Formula  Space group  Case  measured  Functional  Remark  Result
NiCaCl6  No. 148  -  -  PBEsol  -  calculated bandgap energy 0.67 eV
In3Cs  No. 119  -1.5% uniaxial strain along [001]  unstrained In3Cs (I-4m2): volume = 34.77 Å³/atom (diffraction)  PET-OMAD-S (machine-learned potential)  -  volume per atom 34.4 Å3/atom
Pb2HfSrO6  No. 99  -  -  SevenNet-l3i5 (machine-learned potential)  -  ΔE_f -2.11 eV per atom
CdZrF6  Cmme  -  -  HLE16  doubtful  electron effective mass m* 1.66 m_e
MoKRbCl4Br2  No. 5  +2.4% uniaxial strain along [001], other dimensions held  -  HISS  -  calculated bandgap energy 2.22 eV
ZrSn2HfSe8  No. 156  -  -  rev-vdW-DF2  -  ΔE_f -0.84 eV per atom
Nb2LaSi2C  No. 123  -  -  HSE06  -  calculated bandgap energy 0.00 eV
Pd6SbTe2  No. 107  -0.5% biaxial strain in the (001) plane  -  HSE06  -  density of states within about 0.2 eV of the Fermi energy 0.339 states/eV per atom; E_strained − E_unstrained 0.391 meV/atom; average in-plane stress (σ_xx + σ_yy)/2 (tensile > 0) -0.575 GPa